[DFT (r2SCAN)] tetragonal OsCuAl (space group P4/nmm) (remark: without LO-TO splitting): top zone-centre optical mode = 328 cm-1
[SevenNet-l3i5 (machine-learned potential)] tetragonal K2SrSiO4 (space group I-42m): V/N = 17.4 Å3/atom
[DD-r²SCANH] triclinic Ag2AlBTeSe3 (space group P1): theoretical VBM–CBM gap = 2.32 eV
[DFT (r2SCAN)] L10 FePt, +2% [100] uniaxial strain (remark: without LO-TO splitting): top zone-centre optical mode = 237 cm-1
[optB86b-vdW] orthorhombic Hf2ZrTaSi2 (space group Fmm2): mean density of states in a window of roughly ±0.2 eV centred on E_F = 0.419 states/eV per atom
[hybrid DFT (HSE06)] monoclinic Ba4AsSe2Cl (space group P2/m): V/N = 36.5 Å3/atom
[SevenNet-l3i5 (machine-learned potential)] monoclinic LuAlNb2O8 (space group Cm): isotropic shear modulus μ (Hill approximation) = 45.46 GPa, aggregate Young's modulus Y (VRH) = 123.9 GPa, highest phonon frequency at q = 0 for the cell used in the calculation = 892.1 cm-1, E_mix (ref. AlNbO4 and LuNbO4, both C2/m) = 53.84 meV atom⁻¹, ν_H = 0.362, longitudinal acoustic velocity (polycrystalline average) = 6.373 km s⁻¹
[DFT (r2SCAN)] monoclinic SrGaH5 (space group P21), lattice fixed to that of BaGaH5: static dielectric constant ε_0 = 17.9
[hybrid DFT (HSE06)] alpha-PbO2-type SnO2 (space group Pbcn), +0.8% biaxial strain in the (001) plane: theoretical VBM–CBM gap = 3.04 eV; vs observed: SnO2 (Pbcn): band gap = 3.74 eV (film, optical transmission)
[DFT-PBEsol] trigonal Ag2LaAs2 (space group P-3m1), lattice fixed to that of Mg2LaAs2: ρ_0λ along c = 15.69 10⁻¹⁶ Ω m²
[MACE-MPA-0 (machine-learned potential)] trigonal CaMgZn2Al2 (space group P-3m1): formation energy per atom = -0.20 eV atom⁻¹
[vdW-DF3-opt2] hexagonal PbTe (space group P63/mmc): V/N = 34.7 Å3/atom; vs observed: PbTe (Fm-3m): volume = 33.73 Å³/atom (diffraction)